* Sn2FeNbO6 (Pmm2): PBE volume 14.4 A^3/atom
* YScIn₂N₄ (Imma), ordering with Imma symmetry, 46% of pairs unlike: AM05 (remark: doubtful: it includes the strain energy of another functional's geometry) total energy with respect to the Cmmm-ordered phase -16.45 meV atom⁻¹
* Ni₂RuCuAl₂ (P4̄m2): PBEsol electronic DOS in a window of about ±0.2 eV centered on the Fermi energy 0.838 states/eV per atom
* MgCu4Sn (F-43m), at 8 GPa: PBE (remark: doubtful) electronic DOS in a window of about ±0.2 eV centered on the Fermi energy 0.143 states/eV per atom
* Y₂Sc₂InGa₂N₇ (Imm2), (010) plane strained biaxially by -1%: r²SCAN distance from In to its farthest first-shell neighbor 2.371 Å, strain component in the direction normal to (010) 0.803 %
* TiCrN2 (P3m1), +1.5% uniaxial strain along [0001], other dimensions held: PBE electronic DOS in a window of about ±0.2 eV centered on the Fermi energy 0.666 states/eV per atom, Fermi velocity averaged over the Fermi surface 3.308 10⁵ m/s, spin polarisation near the Fermi level -17.17 %, maximum spin magnetic moment on a single atom 2.176 Bohr magnetons, elastic strain energy 1.497 meV atom⁻¹, longitudinal stress in uniaxial tension (+) or compression (−) 3.121 GPa
* GaAlN₂ (R3m), ordering with R3m symmetry, 50% of pairs unlike: SevenNet-0+D3(BJ) (machine-learned potential) total energy with respect to the Pm-ordered phase 1.475 meV atom⁻¹
* rhombohedral Ba₂BiTaO₆, (0001) plane strained biaxially by +0.8%: r²SCAN (remark: doubtful) reciprocal of the direction-averaged inverse hole effective mass 0.411 m₀
* InSe, sheet: PBE electron affinity χ 4.50 eV
* Ta₂O₅ (Pmm2): r²SCAN conduction-band effective mass 0.59 m₀
* CaCoNiAs2 (I-4m2), -1% biaxial strain in the (110) plane: PBEsol total magnetic moment per atom 0.16 μ_B/atom
* Ba₃SrTa₂O₉ (P3̄m1), (112̄0) plane strained biaxially by +2%: r2SCAN+rVV10 theoretical direct gap E_g,dir 3.909 eV
* SiS2-type BeBr₂, -1.2% strain applied along the [001] axis: PBE+D3(BJ) static ε_r 4.1
* Zn₃InGaO₆ (R3m), (0001) plane strained biaxially by +1.2%: MACE-MPA-0+D3(BJ) (machine-learned potential) volume 12.2 A^3/atom
* Zn2Sn3O8 (P63mc), -3% biaxial strain in the (0001) plane, other dimensions held: SevenNet-0 (machine-learned potential) elastic strain energy 27.87 meV atom⁻¹, average of the two in-plane principal stresses (tension taken as positive) -12.55 GPa
* CaH₂O₂, isolated sheet, at the lattice parameters of CdH₂O₂: r²SCAN theoretical direct gap E_g,dir 4.469 eV
* CsLiSe2 (P63/mmc): PBEsol volume 30.6 A^3/atom
* FeSiO3 (C2/c), no spin: PBEsol ΔE relative to the FM-initialized calculation 886.1 meV per Fe atom
* CoNiCuAl (F4̄3m): MACE-MPA-0 (machine-learned potential) (remark: not the ground state) shear modulus (VRH average) 40.32 GPa, aggregate Young's modulus Y (VRH) 111.8 GPa, single-crystal elastic constant C11 169.0 GPa, single-crystal elastic constant C12 162.7 GPa, single-crystal elastic constant C44 119.5 GPa, Hill-averaged Poisson ratio 0.387
* Mn₆GaSn (P6̄m2), +1.6% strain applied along the [0001] axis: LDA electronic DOS in a window of about ±0.2 eV centered on the Fermi energy 1.512 states/eV per atom, spin polarisation near the Fermi level 58.47 %, maximum spin magnetic moment on a single atom 1.237 Bohr magnetons
* TiGe₂TaO₆ (Fm3̄m): SevenNet-l3i5 (machine-learned potential) volume 12.4 A^3/atom
* Sc₂O₂Se (I4/mmm): r2SCAN+rVV10 volume 14.7 A^3/atom
* CsTiSSe (Pmm2): PBE total magnetic moment per atom 0.25 μ_B/atom
* WVS₄ (P6̄m2): r2SCAN+D3(BJ) theoretical energy band gap 0.00 eV
* fcc Cu: PBE electronic DOS in a window of about ±0.2 eV centered on the Fermi energy 0.293 states/eV per atom, Fermi velocity averaged over the Fermi surface 11.25 10⁵ m/s, shear modulus (VRH average) 49.37 GPa, aggregate Young's modulus Y (VRH) 133.2 GPa, single-crystal elastic constant C11 178.8 GPa, single-crystal elastic constant C12 131.0 GPa [measured: shear modulus 48 GPa (polycrystal, 293 K), Young's modulus 130 GPa (soft), C11 168.4 GPa (single crystal, 300 K), C12 121 GPa (fcc, single crystal)]
* CdZnSe₂ (P3m1), (0001) plane strained biaxially by +0.5%: Stillinger-Weber (force field) volume 25.2 A^3/atom
* Hf₄SnO₁₀ (C2/m): MACE-MPA-0 (machine-learned potential) B_0 247 GPa
* Cs2SiF6 (Fm-3m), at 2.5 GPa: CHGNet 0.3.0 (machine-learned potential) frequency of the lowest Γ-point optical mode (negative values denote imaginary frequencies) 61.95 1/cm
* WO₃ (P4̄2₁m), +1% strain applied along the [110] axis: r²SCAN frequency of the lowest Γ-point optical mode (negative values denote imaginary frequencies) -41.23 1/cm
* SnPt₂Te₆, isolated sheet: LDA electron affinity χ 4.57 eV
* WVSSe₃ (P3m1): r²SCAN (remark: doubtful: it includes the strain energy of another functional's geometry) formation energy -0.76 eV/atom
* Pt₄B₃ (C2/c): PBE (remark: doubtful: it includes the strain energy of another functional's geometry) formation energy -0.03 eV/atom